According to r²SCANh, orthorhombic BaYCuS3 (Cmcm) has a calculated Eg of 2.1 eV.

At the an optimally tuned hybrid with spin-orbit coupling level, rhombohedral In7Te10 (R32) shows a calculated Eg of 1.9 eV.

According to hybrid DFT (HSE06), tetragonal ZnBeTe2 (I-42d) has a calculated Eg of 2.8 eV.

At the HSEsol level, trigonal InGeO3 (P-31m) shows a calculated Eg of 3.5 eV.

According to hybrid DFT (HSE06), orthorhombic NdFeO3 (Pnma) (remark: 4f levels left out) has a calculated Eg of 3.6 eV. Measurements on it find an optical gap of 2.06 eV (orthorhombic).

At the r²SCAN+rVV10 level, rhombohedral CuSnSbTe3 (R3m) (no spin) shows a calculated Eg of 0.3 eV.

According to hybrid DFT (HSE06), cubic CsLiCrO4 (F-43m) has a calculated Eg of 4.4 eV.

At the hybrid DFT (HSE06) level, trigonal BaMnTeO6 (P-31c) shows a calculated Eg of 4.3 eV.

According to DD-RSH-CAM with spin-orbit coupling, monoclinic Cu2CdSiTeSe3 (Cm) has a calculated Eg of 1.7 eV.

At the hybrid DFT (HSE06) level, tetragonal ZnSiBi2 (I-42d) shows a calculated Eg of 0.0 eV.

According to DFT (r2SCAN), rhombohedral Ca4CdS5 (R3m) has a calculated Eg of 2.5 eV.

At the hybrid DFT (HSE06) level, orthorhombic GeS2F12 (Pnnm) shows a calculated Eg of 7.2 eV.

According to DD-r²SCANH, monoclinic Ca2Ti3O8 (C2/m) has a calculated Eg of 5.3 eV.

At the DFT (r2SCAN) level, orthorhombic AgHg2InS4 (Pmn2_1) shows a calculated Eg of 0.4 eV.

At the r²SCAN+rVV10 level, baddeleyite-type NbON shows a calculated Eg of 1.9 eV. When NbON (P21/c) is measured, the optical gap is 2.1 eV (at an unstated temperature, on a film).

At the hybrid DFT (HSE06) level, 2H-LiTaS2 shows a calculated Eg of 1.1 eV.

According to DFT (r2SCAN), rhombohedral Ni4Al3Ge (R-3m) has a calculated Eg of 0.0 eV.

According to DFT (r2SCAN), rhombohedral Ca3NiMnO6 (R-3c) has a calculated Eg of 2.3 eV.

According to hybrid DFT (HSE06), α-V2O5 (Pmmn) has a calculated Eg of 3.2 eV. Experiment gives it an optical gap of 2.11 eV (orthorhombic Pmmn, powder, 300 K, UV-vis diffuse reflectance).

At the r²SCAN+rVV10 level, cubic Lu2MgSe4 (Fd-3m) shows a calculated Eg of 1.8 eV.

At the hybrid DFT (HSE06) level, tetragonal Pb4ZrTi3O12 (I4mm) shows a calculated Eg of 3.5 eV.

According to r²SCAN+rVV10, rhombohedral TlHfTe2 (R-3m) has a calculated Eg of 0.0 eV.

According to hybrid DFT (HSE06), orthorhombic Na2SnCl6 (Pnnm) has a calculated Eg of 4.4 eV.

According to hybrid DFT (HSE06), rhombohedral Sn3GeTe4 (R3m) has a calculated Eg of 0.3 eV.

At the G0W0 with spin-orbit coupling level, defect chalcopyrite HgGa2Se4 shows a calculated Eg of 2.0 eV. In experiments on it, the band gap is 1.95 eV (300 K, unpolarized, optical absorption).

At the hybrid DFT (HSE06) level, ZnSb2O6 (P42/mnm) shows a calculated Eg of 2.9 eV. As measured, it has a band gap of 3.31 eV (single crystal, 295 K, UV-vis absorption edge).

At the r²SCAN+rVV10 level, hexagonal GeSb4Te7 (P-3m1) shows a calculated Eg of 0.3 eV. Experiment gives GeSb4Te7 (amorphous) an optical gap of 0.5 eV (film, optical transmission).

According to hybrid DFT (HSE06), Aurivillius-phase La2Bi2Ti3O12 has a calculated Eg of 3.5 eV.

According to hybrid DFT (HSE06), trigonal MgHg7O8 (P3m1) has a calculated Eg of 0.0 eV.

At the DD-RSH-CAM with spin-orbit coupling level, triclinic YSbO4 (P-1) shows a calculated Eg of 5.7 eV.

According to DFT (r2SCAN), monoclinic ZnBeSi2N4 (Pc) has a calculated Eg of 5.1 eV.

At the r²SCAN+rVV10 level, orthorhombic Y2BeO4 (Pnma) shows a calculated Eg of 4.7 eV.